Simulation summary

When Ga2AlSb3 (space group P3m1) (-1.6% biaxial strain in the (0001) plane) is calculated with PBE, the lattice parameter a is 4.313 Å, the unit-cell parameter c is 21.81 Å, the density ρ is 5.026 g cm⁻³, the mean nearest-neighbour (NN) spacing is 2.661 Å, the min. Sb–1NN distance is 2.659 Å and the d_max from Sb to its first coordination shell is 2.702 Å.
We ran PBEsol on NiPdGe2 (space group P2_1/m) (uniaxially strained by -0.75% along [010]) and found that its cell volume per atom is 14.5 Å³ per atom.
We ran rigid-ion Morse (force field) on ZrSiO4 (space group Amm2) and found that its cell volume per atom is 24.4 Å³ per atom. Experiment gives ZrSiO4 (I41/amd) a volume of 10.95 Å³/atom (diffraction).
When Zn2GeP2I2 (space group C2) is calculated with PET-OMat-S+D3(BJ) (machine-learned potential), the B_0 is 31 GPa.
When NbMo2TiO8 (space group Cmm2) (lattice parameters set to TiV2NbO8 values) is calculated with WC, the DOS within ~0.4 eV of E_F is 0.393 states/eV per atom.
When CrLa2CaO6 (space group R-3) is calculated with PBEsol+U, the cell volume per atom is 13.0 Å³ per atom.
We ran PBE on ordered Sr0.25Ca0.75O (space group R-3m) and found that its cell volume per atom is 15.0 Å³ per atom.
When GaZnAu (space group F-43m) is calculated with PBEsol, the B_0 is 97 GPa.
When a two-dimensional (2D) nanosheet of Ni3VTe8 (under an in-plane biaxial strain of +2.25%) is calculated with HSE06 (remark: doubtful: this k-mesh is coarse for a metal), the E_vac − E_F is 4.82 eV.
We ran HSE06@PBE on orthorhombic MgSiN2 (under biaxial strain of +1% in the (010) plane) and found that its calculated E_g (direct) is 5.634 eV. Measurements on MgSiN2 (Pna21) find a smallest direct gap of 6.35 eV (film, optical transmittance).
We ran PW91 on Cd2ZnS2Se (space group P3m1) and found that its E_form is -0.66 eV per atom.
When MoSeTe (space group P-6m2) is calculated with PBE+D3(BJ) (remark: doubtful), the m_e* is 0.47 m₀.